We ran OFR2 on Pt2Ru2Mo2WTa (Cmmm) and found that its computed E_gap is 0.00 eV.
When Sr3Ca3SnSi2 (P-62c) is calculated with DFT-r2SCAN, the ΔE_mix vs. P-62m SrCaSn and P-62m SrCaSi is 9.857 meV per atom.
We ran r²SCAN+rVV10 on NiCo2Fe3Ge3 (Amm2) and found that its atomic volume is 12.3 Å³/atom.
We ran r²SCAN-L on copper substituting for nickel in Al7Ni (Fm-3m) (1 of 4 replaced) and found that its substitutional energy is 0.63 eV.
When a neutral hafnium monovacancy (12-fold site) in Hf3PTe3 (P2_1/m) (supercell size: 28 atoms, reference: pure elements) is calculated with PET-MAD-S 1.6 (machine-learned potential), the formation enthalpy is 2.87 eV.
When the (110) facet of AlCu2Ag (P4mm) (t_film = 4.3 Å) is calculated with r²SCAN+D3(BJ)+SOC (remark: doubtful: it includes the strain energy of another functional's geometry), the surface energy γ is 1.59 J/m2.
We ran DFT-HSE06 on a (100) film of YHfSb (about 8 Å thick (on the ordered crystal's own axes)) and found that its computed E_gap is 0.00 eV.
We ran PET-MAD-S 1.6 (machine-learned potential) on AlY3 (Pm-3m) and found that its E_form is -0.20 eV/atom.
When a neutral niobium-on-tantalum antisite defect (site 1 of 2) in VNbTa2O10 (Amm2) (supercell of 28 atoms) is calculated with RS-DDH, the computed widest gap in the density of states around EF is 4.112 eV and the computed HOMO-LUMO energy gap ΔEHL is 4.112 eV.
We ran vdW-DF-cx on niobium substituting for hafnium in HfY2CaP4 (P2/m) (1 of 4 replaced) (remark: doubtful: it includes the strain energy of another functional's geometry) and found that its substitutional energy is 1.53 eV.
When Y2CBr2 (R-3m) is calculated with r²SCAN+D3(BJ), the a-axis length is 3.749 Å and the length of lattice vector c is 29.14 Å. Measurements on it find a = 3.755, c = 29.125 Å (3-layer polytype).
When UGeTe (I4/mmm) is calculated with DFT-PBEsol, the net magnetic moment μ is 0.59 μB per atom.
When the (010) facet of Cu2SiS3 (Fdd2) (t_film = 16.5 Å) is calculated with DFT (LDA) (remark: doubtful: the result may owe much to the strain of another method's geometry), the electron affinity (EA) is 4.25 eV.
We ran PET-OMat-S (machine-learned potential) on SnCuScSe2Te (Cmcm) and found that its atomic volume is 24.3 Å³/atom.
When the (100) surface of Sc2MoGa5 (I4mm) (6.1 Å film) is calculated with DFT-PBEsol, the electronic density of states near the Fermi level (within about 0.2 eV) is 0.654 states/eV per atom.
When BaSb2B2O7 (R32) is calculated with DFT-HSE06, the hole effective mass mh* harmonically averaged over directions is 1.111 mₑ.
When scandium substituting for tungsten in WNiO4 (P2/c) (1 of 4 replaced) is calculated with r²SCAN+rVV10 (remark: not the ground state), the cell spin magnetic moment is 5 μB and the maximum atom-resolved spin moment is 1.604 μB.
We ran DFT-HSE06 on In2AuCoSb2 (R-3m) (remark: doubtful: it includes the strain energy of another functional's geometry) and found that its E_form is 0.02 eV/atom.
When zinc substituting for copper in Al5CuHf (P4/mmm) (1 of 4 replaced) is calculated with SevenNet-0 (machine-learned potential), the substitutional energy is 0.95 eV.
We ran DFT-PBEsol on the (010) facet of SnPb4SSe4 (C2/m) (t_film = 6.4 Å) and found that its surface energy γ is 0.56 J/m2.
We ran DFT-PBEsol on lithium substituting for silicon in thortveitite-type Y2Si2O7 (1 of 6 replaced) and found that its cell spin magnetic moment is 3 μB and its maximum atom-resolved spin moment is 0.554 μB.
When a neutral S vacancy (site 1 of 7) in Nb2Mo2S7Se (Pm) (24-atom cell, from the pure elements) is calculated with rVV10, the formation enthalpy is 3.02 eV.
We ran DFT-r2SCAN on the (110) facet of Zn2AuZr (F-43m) (t_film = 6.8 Å) and found that its ⟨dNN⟩ is 2.693 Å, its film thickness (nucleus to nucleus) is 5.532 Å and its shortest interatomic distance is 2.660 Å.
When a (001) film of ErTiGe (about 8 Å thick, with La for the outermost Er) is calculated with PBEsol+DMFT, the largest persistent d-electron local moment in the paramagnet is 0.432 μB, the largest instantaneous d-shell moment m_inst is 1.659 μB and the quasiparticle mass renormalisation is 1.442.
We ran DFT-PBEsol on the (11-20) facet of KFrI2 (R-3m) (t_film = 13.0 Å) and found that its surface energy γ is 0.16 J/m2.
When In substituting for Ru in SrRu2O6 (P-31m) (16.7% In) is calculated with DFT-r2SCAN (remark: doubtful: the moment doesn't fit the electron count, so bands are partly filled on this k-mesh), the cell spin magnetic moment is 1.136 μB and the maximum atom-resolved spin moment is 1.467 μB.
We ran N12-SX on the (010) facet of Sn2CaK2S4 (C2/m) (t_film = 4.0 Å) and found that its computed E_gap is 2.23 eV.
We ran DFT-HSE06 on arsenic substituting for tellurium (site 1 of 2) in Zn3SSeTe (Pm) (1 of 4 replaced) (remark: doubtful: the run may have ended in a false, metastable or unconverged electronic or spin state) and found that its computed widest gap in the density of states around EF is 1.279 eV.
We ran HSE06+D3 on a sheet of TiS3 (Cmcm) (2-layer stack) and found that its ⟨dNN⟩ is 2.227 Å, its thickness between the outermost atoms is 14.66 Å and its mean layer spacing is 9.028 Å.
We ran OFR2 on the (110) facet of Nb3Ti (Fm-3m) (t_film = 18.4 Å) and found that its WF is 4.50 eV.
We ran r²SCAN+D3(BJ)-ATM on In3N2As (P3m1) and found that its electronic density of states near the Fermi level (within about 0.4 eV) is 0.126 states/eV per atom.
When the (001) facet of Pt8Fe2Mn (C2/m) (t_film = 11.8 Å) is calculated with DFT-HSE06, the computed E_gap is 0.00 eV.